First-principles data

Sb2SO6 (space group C2/c, monoclinic) / PBEsol / formation energy -1.36 eV/atom
Pb4SSe2Te (space group C2/m, monoclinic) / PBEsol (remark: doubtful) / hole mass (harmonic mean over directions) 0.109 m_e
beta-cristobalite-type germania (space group I-42d, tetragonal) / r2SCAN / volume 16.1 Å³/atom [measured: GeO2 (P42/mnm): volume = 9.23 Å³/atom (diffraction)]
Ba2CuZnAl2 (space group P-6m2, hexagonal) / r2SCAN (remark: doubtful) / Drude plasma energy (along c) 1.527 eV / resistivity times mean free path, ρλ (along c) 64.77 10⁻¹⁶ Ω m²
NiIn2 (space group Fm-3m, cubic), under biaxial strain of +1% in the (001) plane / WC / density of states within about 0.2 eV of the Fermi level 0.459 states/eV per atom / mean Fermi velocity 9.342 10⁵ m/s / energy relative to the unstrained cell 2.022 meV/atom / mean in-plane stress, positive in tension 1.627 GPa
MgNi2Si2 (space group I4/mmm, tetragonal) / HSE06 / density of states within about 0.2 eV of the Fermi level 0.392 states/eV per atom
hexagonal lanthana (space group P-3m1, trigonal) / evGW0@r2SCAN / calculated band gap 5.72 eV [measured: band gap = 5.4 eV (single crystal, optical absorption edge)]
CuCd2InSe4 (space group Cm, monoclinic), under biaxial strain of +2% in the (010) plane / SOGGA11-X / calculated band gap 2.32 eV [measured: unstrained CuCd2InSe4 (alloy, F-43m): band gap = 1.05 eV]
W2CSe2 (space group R-3m, rhombohedral) / r2SCAN+D3(BJ) / formation energy -0.22 eV/atom
Mg6Au2Pd (space group P-3m1) / MACE-MPA-0 (machine-learned potential) / volume 18.7 Å³/atom
Sr3Ti2ZrO9 (space group P-3m1, trigonal), under biaxial strain of +1.2% in the (0001) plane / r2SCAN / energy relative to the unstrained cell 3.897 meV/atom / mean in-plane stress, positive in tension 4.058 GPa
Ga3AlN4 (space group R3m, rhombohedral), uniaxially strained by +1.6% along [11-20] / PBEsol / volume 11.2 Å³/atom
ZrS2 (space group R-3m) / r2SCAN+D3(BJ) / volume 23.0 Å³/atom
Ba2YLuO5 (space group P1, triclinic) / r2SCAN / electron effective mass 0.55 m_e
KCuCl2 (space group I-42d, tetragonal) / r2SCAN / lowest optical phonon at the zone centre (negative if imaginary) 46.79 cm⁻¹
MnTlSn (space group I4mm) / MACE-MPA-0 (machine-learned potential) / lowest optical phonon at the zone centre (negative if imaginary) 40.96 cm⁻¹
ZrMoSe3Te (space group P3m1) / r2SCAN / density of states within about 0.2 eV of the Fermi level 0.234 states/eV per atom
SrThCl6 (space group R-3, rhombohedral), sheared by +1.5% between the [11-20] and [0001] axes / PBEsol (remark: without LO-TO splitting) / highest zone-center phonon 302 cm-1
CaAgSeCl (space group R-3m) / DD-PBE0 / calculated band gap 3.05 eV
AuNiTe2 (space group R-3m, rhombohedral) / r2SCAN / density 9.987 g/cm³ / mean distance to the nearest neighbour 2.702 Å / lattice constant a 3.848 Å / lattice constant c 19.87 Å / mean distance from the Au site to its 6 nearest neighbours 2.931 Å
TiAu3 (space group I4/mmm, tetragonal) / MACE-MPA-0 (machine-learned potential) / volume 17.4 Å³/atom
HfZrCo2As2 (space group P-4m2, tetragonal) / r2SCAN / formation energy -0.87 eV/atom
TaNiGa (space group F-43m, cubic) / r2SCAN / volume 15.4 Å³/atom
Ru2Ti2CN (space group Pm, monoclinic) / PBEsol (remark: doubtful: it relaxed to a cell whose proportions differ from the given one's by over 8%) / formation energy -0.60 eV/atom